SevenNet-0 (machine-learned potential) run on Hf2Zr2C (P4/mmm) finished: bulk modulus = 135 GPa
r2SCAN+SOC run on Zr6CuAg (Pm-3) finished: formation energy = 0.00 eV/atom
PBEsol run on Li3Lu3ZnAg2 (P-6) finished: longitudinal speed of sound in a polycrystal = 3.119 km/s, transverse speed of sound in a polycrystal = 1.418 km/s, elastic Debye temperature = 175.3 K
HSE06 run on ScPb (Cmcm) finished: lowest optical phonon at the zone centre (negative if imaginary) = 35.60 cm⁻¹
r2SCAN+rVV10 run on SnPbS2 (Pm) (remark: doubtful: the cells may differ in a second way, such as a distortion that only some of them made, so their differences needn't come from the stated change) finished: lowest optical phonon at the zone centre (negative if imaginary) = 33.34 cm⁻¹, mean lattice thermal conductivity at 300 K = 1.324 W/(m K), mean lattice thermal conductivity at 300 K with a single isotope of each element = 1.331 W/(m K); vs observed: SnPbS2 (alloy, Pnma): thermal conductivity 0.4 W/(m K) (95% dense, 295 K, laser flash)
r2SCAN run on Sc3ZnAl2 (P4/mmm), +1.5% (110) biaxial strain finished: volume = 19.4 Å³/atom
PBEsol run on YRhPtPd (Pmmm) finished: phonon-limited resistivity at 300 K = 19.6 μΩ cm
rSCAN run on NbTa5C6 (P-3m1) finished: volume = 11.1 Å³/atom
HSE06 run on D022 VNi3 (I4/mmm) finished: density of states within about 0.2 eV of the Fermi level = 0.356 states/eV per atom, mean Fermi velocity = 4.582 10⁵ m/s
HSE06 run on ZrCu3S4 (P-43m) finished: calculated band gap = 0.00 eV
HISS run on SrAu2GeS2Se2 (C2) finished: volume = 26.6 Å³/atom
PBEsol run on LiLu2RuO6 (P21/c), -0.8% [010] uniaxial strain (remark: without LO-TO splitting) finished: highest zone-center phonon frequency = 675 cm-1
optB88-vdW run on Nb2Mo (I4/mmm) finished: density of states within about 0.2 eV of the Fermi level = 0.881 states/eV per atom, mean Fermi velocity = 5.432 10⁵ m/s
PBEsol run on YCuC2 (Amm2) finished: phonon-limited resistivity at 300 K = 34.5 μΩ cm
r2SCAN run on Ga2Al2PAs3 (R3m) finished: density = 4.203 g/cm³, mean distance to the nearest neighbour = 2.417 Å, lattice constant a = 3.973 Å, lattice constant c = 38.95 Å, mean distance from the Ga site to its 4 nearest neighbours = 2.423 Å
HSE06 run on GeAs2 (Pa-3) finished: volume = 20.4 Å³/atom